First-principles data

Q: What does r²SCAN give for LaCo2B2 (No. 139) (ε_biax = +1.6% in the (001) plane, all other strains zero)?
A: The calculated E_gap is 0.00 eV.
Experimentally, unstrained LaCo2B2 (I4/mmm) has a band gap of 0 eV (metallic, no gap).

Task: estimate the PBE+D3(BJ) result for 1T-TaSe2 (P-3m1).
Answer: cell volume per atom 21.0 A^3/atom
In the lab, TaSe2 (P63/mmc) shows a volume of 21.67 Å³/atom (diffraction).

Task: estimate the MACE-MPA-0 (machine-learned potential) result for HfSi5N8 (No. 6).
Answer: bulk modulus 205 GPa

Q: What does rVV10 give for WMoSe2Te2 (No. 187) (remark: doubtful)?
A: The electron band mass is 0.46 m_0.

Q: What does GGA-PBEsol give for Al3P2As (P-3m1) (remark: without LO-TO splitting)?
A: The maximum zone-center phonon frequency (no LO-TO splitting) is 343 cm-1.

Q: What does GGA-PBE give for tungsten trisulfide (WS3) (No. 130) (remark: doubtful: it includes the strain energy of another functional's geometry)?
A: The heat of formation is -0.37 eV/atom.

Q: What does GGA-PBEsol give for Sr2HfZrO6 (No. 225)?
A: The frequency of the lowest Γ-point optical mode (negative values denote imaginary frequencies) is -177.3 cm-1.

Q: What does PBE+D3(BJ) give for ordered HfS0.5Se1.5 (No. 156) (uniaxial strain ∥ [11-20]: -1.2%)?
A: The mean transverse normal strain is 0.212 %.

Q: What does GGA-PBE give for Hf3Si3N8 (No. 166)?
A: The cell volume per atom is 11.0 A^3/atom.

Task: estimate the SevenNet-l3i5 (machine-learned potential) result for zinc sulfate (ZnSO4) (No. 216).
Answer: cell volume per atom 20.1 A^3/atom
When ZnSO4 (Pnma) is measured, the volume is 11.48 Å³/atom (diffraction).

Q: What does rigid-ion Morse (force field) give for Ba2ZrTiO6 (No. 25) ((010) plane strained biaxially by +0.5%) (remark: doubtful)?
A: The strain energy per atom is 0.705 meV per atom and the average in-plane normal stress (+ tensile, − compressive) is 1.611 GPa.

Task: estimate the GGA-PBE result for Co2HfSi2 (No. 139).
Answer: cell volume per atom 13.3 A^3/atom

Q: What does LDA give for indium disilicate (In2Si2O7) (No. 12) ((100) plane strained biaxially by +3%)?
A: The electron band mass is 0.35 m_0.

Q: What does GGA-PBEsol give for CuAu-ordered GaAlN2 (P-4m2) (-3% uniaxial strain along [001], other dimensions held)?
A: The calculated E_gap is 3.06 eV.

Task: estimate the optB86b-vdW result for ordered MoSe1.25Te0.75 (No. 156) (remark: doubtful: the gap is so narrow that the bands may be inverted).
Answer: orientationally averaged effective hole mass (harmonic average) 1.278 m_0

Task: estimate the SevenNet-0 (machine-learned potential) result for Ru3Co6Ni5 (No. 156).
Answer: frequency of the lowest Γ-point optical mode (negative values denote imaginary frequencies) 26.57 cm-1

Task: estimate the GGA-PBE result for InGa2P3 (Imm2).
Answer: calculated direct gap Eg,dir 1.024 eV

Task: estimate the GGA-PBE result for BST50 (BaSrTi2O6) (No. 107) (remark: doubtful).
Answer: orientationally averaged effective hole mass (harmonic average) 1.159 m_0

Q: What does HSEsol give for LiGe2N3 (Cmc21)?
A: The calculated direct gap Eg,dir is 4.304 eV.
In experiments on LiGe2N3 (Cmc21), the band gap is 4.16 eV.

Q: What does r²SCAN give for a sheet of FeCl3?
A: The magnetic moment is 0.00 μ_B/atom.

Task: estimate the CHGNet 0.3.0 (machine-learned potential) result for monoclinic aluminum niobate (uniaxial strain ∥ [001]: -0.5%).
Answer: cell volume per atom 12.2 A^3/atom

Q: What does BLYP give for SrIn2TiO6 (No. 155) (cell parameters taken from SrLa2TiO6)?
A: The calculated E_gap is 0.62 eV.

Q: What does revPBE give for IrPt2NiSi2 (No. 166) (P = 2 GPa)?
A: The DOS near EF (about ±0.2 eV) is 0.613 states/eV per atom.

Q: What does GGA-PBEsol give for ordered In0.5Ga0.5As (No. 8)?
A: The energy per atom referenced to the Cm-ordered phase with 56% unlike pairs is 13.89 meV per atom.